First-principles data

Formula; Functional; Result; observed
grossular garnet Ca3Al2Si3O12; rev-vdW-DF2; theoretical least direct gap 5.14 eV; -
M'-type yttrium tantalate; DFT-PBEsol; "lattice constant a 5.100 Å; lattice constant b 5.419 Å; lattice constant c 5.284 Å; cell angle β 96.69 degrees"; a = 5.108 Å (powder XRD, on the paper's own axes)